Simulation summary

- alpha-Si3N4, uniaxially strained by -1.2% along [0001]: DFT-LDA calculated bandgap 4.28 eV; vs experimental value: unstrained Si3N4 (P31c): optical gap = 5.6 eV (powder, diffuse reflectance edge)
- Cr2SO9 (Cmmm, orthorhombic): SevenNet-0 (machine-learned potential) (remark: without LO-TO splitting) top zone-centre optical mode 807 cm-1